In<sub>6</sub>Se<sub>5</sub>S in Cm, two-dimensional structure, 1L nanosheet
functional: PBE+D3(BJ)
formation energy: -0.4 eV/atom

GeSb<sub>2</sub>S<sub>2</sub>Te<sub>2</sub> in R3m, two-dimensional structure, 1L nanosheet
functional: rev-vdW-DF2
formation energy: -0.2 eV/atom

Cd2BiSbGa2S8 in C2
functional: SevenNet-0 (machine-learned potential)
formation energy: -0.5 eV/atom

TiSSe in R3m
functional: PET-MAD-S 1.6 (machine-learned potential)
remark: doubtful: it includes the strain energy of another functional's geometry
formation energy: -1.3 eV/atom

TlIn in Imma
functional: MACE-MPA-0 (machine-learned potential)
formation energy: 0.0 eV/atom

Mo<sub>2</sub>Cr in I4/mmm
functional: DFT-PBE
formation energy: 0.1 eV/atom

In2PAs in P3m1
functional: PET-OMat-S (machine-learned potential)
formation energy: -0.2 eV/atom

Na<sub>12</sub>Au<sub>2</sub>CuAgO<sub>8</sub> in Amm2
functional: MACE-MPA-0 (machine-learned potential)
formation energy: -1.2 eV/atom

BaSrTi2O6 in I4mm
functional: PW91
formation energy: -3.3 eV/atom

Si<sub>5</sub>Ge<sub>2</sub>Sn<sub>3</sub> in R3m
functional: DFT-PBEsol
formation energy: 0.1 eV/atom

platinum disulphide in P-3m1, two-dimensional structure, 1L nanosheet
functional: rSCAN
remark: doubtful: it includes the strain energy of another functional's geometry
formation energy: -0.4 eV/atom

Ta<sub>3</sub>CN<sub>2</sub> in Amm2
functional: DFT-PBE
formation energy: -0.9 eV/atom

ScInAl4N6 in Cm
functional: PET-OMAD-S+D3(BJ) (machine-learned potential)
formation energy: -1.3 eV/atom

PbSbAsO<sub>6</sub> in P312
functional: DFT-r2SCAN
formation energy: -1.5 eV/atom

La<sub>2</sub>MnGa<sub>6</sub> in Fm-3m
functional: MACE-MPA-0 (machine-learned potential)
formation energy: -0.6 eV/atom

HfSnSe4 in P2/m, sheet, 1 layer
functional: PBE+D3(BJ)
formation energy: -0.7 eV/atom

SnSi<sub>7</sub>C<sub>8</sub> in Cm
functional: SevenNet-l3i5+D3(BJ) (machine-learned potential)
formation energy: -0.1 eV/atom

Al<sub>3</sub>GaSbAs<sub>3</sub> in R3m
functional: PET-OMAD-S (machine-learned potential)
formation energy: -0.3 eV/atom

SrLi4CTe in R3m
functional: DFT (LDA)
formation energy: -0.3 eV/atom

Sr2ZrPbO6 in Fm-3m
functional: DFT-PBE
remark: doubtful: it includes the strain energy of another functional's geometry
formation energy: -2.4 eV/atom

In<sub>5</sub>PAs<sub>4</sub> in Cm
functional: DFT-PBEsol
formation energy: -0.2 eV/atom

MgIn2Sn in Cmmm
functional: DFT-PBE
formation energy: 0.0 eV/atom

palladium ditelluride in Pa-3
functional: DFT-PBEsol
remark: doubtful: it includes the strain energy of another functional's geometry
formation energy: -0.3 eV/atom
experimental value: PdTe2 (P-3m1): formation enthalpy -75.75 kJ/mol (298.15 K, solution calorimetry)

Ta<sub>2</sub>NbC<sub>3</sub> in Immm
functional: DFT-PBE
formation energy: -0.6 eV/atom

SrCaSi in Pnma
functional: DFT (LDA)
formation energy: -0.5 eV/atom

Sn<sub>2</sub>HfGe<sub>3</sub>Si<sub>2</sub>O<sub>16</sub> in Pmm2
functional: DFT-PBE
remark: doubtful: it includes the strain energy of another functional's geometry
formation energy: -1.9 eV/atom

Hf<sub>2</sub>Zr<sub>2</sub>S<sub>4</sub>TeSe<sub>3</sub>, two-dimensional structure
functional: PET-MAD-S 1.6 (machine-learned potential)
formation energy: -1.6 eV/atom

In<sub>2</sub>SiS in R3m
functional: PET-OMAD-S (machine-learned potential)
formation energy: -0.1 eV/atom

InGaP<sub>2</sub> in P3m1
functional: MACE-MPA-0 (machine-learned potential)
formation energy: -0.3 eV/atom

CdInAlO<sub>4</sub> in Imma
functional: DFT-r2SCAN
formation energy: -2.2 eV/atom

Cu<sub>4</sub>Zn in I4/m
functional: r²SCAN+D4
remark: doubtful: it includes the strain energy of another functional's geometry
formation energy: 0.0 eV/atom

β-trisilicon tetranitride
functional: DFT-PBE
remark: doubtful: it includes the strain energy of another functional's geometry
formation energy: -1.1 eV/atom
experimental value: formation enthalpy -828 kJ/mol (powder, 298.15 K, fluorine combustion calorimetry)